At the RPBE level, Ce3Al in P63/mmc shows an E_form of -0.18 eV per atom. Experimentally, it has a formation enthalpy of -22 kcal/mol (298 K). According to r2SCAN+D3, half-Heusler MnPtSn in F-43m, no. 216 (remark: D3 may have made this false) has an E_form of -0.54 eV per atom. According to B3LYP, LiSrAlF6 in P-31c has a theoretical minimum direct energy gap of 9.82 eV. In the lab, it shows an optical gap of 10.4 eV (optical absorption edge). At the SCAN level, scheelite-type BaMoO4 in I41/a (remark: without LO-TO splitting) shows a highest-frequency Γ mode without LO–TO splitting of 907 cm^-1. Experiment gives BaMoO4 (I41/a) a highest zone-centre phonon of 892 cm⁻¹ (spontaneous Raman). At the r2SCANh level, CdSb in Pbca shows an incompressibility of 47 GPa. At the r²SCAN level, hercynite (ferrous aluminate) shows an atomic volume of 9.6 Å^3/atom. As measured, it has a volume of 9.69 Å³/atom (diffraction). At the revTPSS level, CaGeO3 perovskite in Pnma shows a second-order elastic constant C33 of 317 GPa, a second-order elastic constant C44 of 121 GPa and a second-order elastic constant C66 of 136 GPa. According to RPBE, Reuss's bound, as under hydrostatic pressure, eitelite Na2Mg(CO3)2 has an incompressibility of 44 GPa. When it is measured, the bulk modulus is 71.1 GPa (single crystal, synchrotron single-crystal XRD in a diamond-anvil cell to 13.7 GPa). According to optB86b-vdW, Cu2MnIn in Fm-3m has a μ_spin(Mn) of 3.57 μ_B. According to rVV10, AlTi4N3 in P63/mmc, no. 194 has an incompressibility of 196 GPa. Experimentally, AlTi4N3 (P63/mmc) has a bulk modulus of 185 GPa (sound velocities). According to r2SCAN+D4, CrS (chromous sulfide) in C2/c, no. 15 has a length of lattice vector a of 3.751 angstrom, a cell parameter along the b axis of 5.874 angstrom, a lattice parameter c of 5.995 angstrom and a lattice angle β of 99.61 degrees. At the vdW-DF-cx level, Ni2TiIn in Fm-3m, no. 225 shows a μ_spin(Ni) of 0.00 μ_B and a μ_spin(Ti) of 0.00 μ_B.